GGA-PBEsol gives MoFe (space group P4/nmm) (remark: not the ground state) a volume of 13.2 Å³ per atom. rev-vdW-DF2 predicts that WNbSeTe3 (space group P3m1) has a volume of 24.7 Å³ per atom. rVV10 gives TaZrTiSe6 (space group P3m1) a volume of 23.7 Å³ per atom. GGA-PBEsol predicts that BeCd5Se6 (space group P3m1) has a volume of 26.4 Å³ per atom. PBEsol+SOC gives Pt3Ta (space group Fm-3m) a volume of 15.7 Å³ per atom. Experiment gives Pt3Ta (Pmmn) a volume of 15.39 Å³/atom (diffraction). r²SCAN predicts that Ni3CoRu4 (space group Imm2) (external pressure of 10 GPa) has a volume of 11.8 Å³ per atom. PET-OMAD-S (machine-learned potential) predicts that PdLa2As2 (space group P63/mmc) (external pressure of 1.5 GPa) has a volume of 24.0 Å³ per atom. GGA-PBEsol predicts that Al12MoNb2 (space group Cm) (-0.5% axial strain in the [010] direction) has a volume of 16.4 Å³ per atom. GGA-PBEsol predicts that alpha-In2CdSe4 has a volume of 28.3 Å³ per atom. HSE06+D3 gives C2H2N2O (space group Pnma) a volume of 11.4 Å³ per atom. HSE predicts that Ruddlesden-Popper Ba2SnO4 (space group I4/mmm) has a volume of 16.3 Å³ per atom. Experimentally, it has a volume of 16.17 Å³/atom (diffraction). r²SCAN predicts that AlCdAsTe (space group R3m) has a volume of 28.2 Å³ per atom. PET-OMat-S+D3(BJ) (machine-learned potential) predicts that C18H10Te4 (space group P-1) has a volume of 12.5 Å³ per atom. r²SCAN gives cubic perovskite SrNbO3 (space group Pm-3m) (+2% biaxial strain in the (001) plane) a volume of 13.5 Å³ per atom. Measurements on unstrained SrNbO3 (Pnma) find a volume of 13.07 Å³/atom (diffraction). HSE06+D3 gives C26H34N4 (space group P-1) (external pressure of 3 GPa) a volume of 6.9 Å³ per atom. Measurements on C26H34N4 (P-1) at ambient pressure find a volume of 8.30 Å³/atom (173 K, diffraction). SevenNet-0+D3(BJ) (machine-learned potential) predicts that Ag2CoMgCs2S4 (space group C222) has a volume of 25.0 Å³ per atom. PET-OMat-S (machine-learned potential) predicts that Ni2CoFe (space group I4/mmm) ((001)-plane biaxial strain: -2.4%) has a volume of 10.7 Å³ per atom. GGA-PBEsol predicts that PbHg2ZnTe4 (space group R3m) has a volume of 27.4 Å³ per atom. r²SCAN gives PdMn3Ti4 (space group P4/mmm) (+1.6% axial strain in the [110] direction) (remark: doubtful) a volume of 14.2 Å³ per atom. MACE-MPA-0 (machine-learned potential) predicts that SnMnTl2Te4 (space group I-42m) ((001)-plane biaxial strain: -1%) has a volume of 33.8 Å³ per atom. Measurements on unstrained SnMnTl2Te4 (I-42m) find a volume of 31.72 Å³/atom (175 K, diffraction). rigid-ion Morse (force field) gives Al2CaO4 (space group P21/m) a volume of 10.2 Å³ per atom. In the lab, Al2CaO4 (P21/c) shows a volume of 12.73 Å³/atom (diffraction). GGA-PBEsol predicts that V4WTi5 (space group P4/mmm) (external pressure of 4 GPa) has a volume of 14.5 Å³ per atom. PET-OMat-S (machine-learned potential) gives Au (space group R-3m) a volume of 18.0 Å³ per atom. Experiment gives Au (Fm-3m) a volume of 16.96 Å³/atom (diffraction). SevenNet-l3i5 (machine-learned potential) gives Sr2NdRuO6 (space group Fm-3m) a volume of 15.3 Å³ per atom. r²SCAN+SOC gives Ag2Y3La (space group P4/mmm) a volume of 27.8 Å³ per atom. SevenNet-0 (machine-learned potential) gives PbCdTl2S4 (space group I-42m) a volume of 26.6 Å³ per atom. r²SCAN predicts that Zn2Au2Sr (space group P4/nmm) has a volume of 21.3 Å³ per atom. sX-LDA predicts that InSnSb (space group F-43m) has a volume of 29.9 Å³ per atom. GGA-PBEsol gives ordered HfTe0.5Se0.5 (space group P-6m2) a volume of 20.5 Å³ per atom. GFN1-xTB (tight binding) predicts that GaAs (space group P63/mmc) has a volume of 19.8 Å³ per atom. Experiment gives GaAs (F-43m) a volume of 22.59 Å³/atom (diffraction). GGA-PBEsol gives Ag2LiSbSe4 (space group I-4) a volume of 25.9 Å³ per atom. WC gives B2 InRh ((001)-plane biaxial strain: +1.5%) a volume of 16.5 Å³ per atom. As measured, unstrained InRh (Pm-3m) has a volume of 16.32 Å³/atom (diffraction).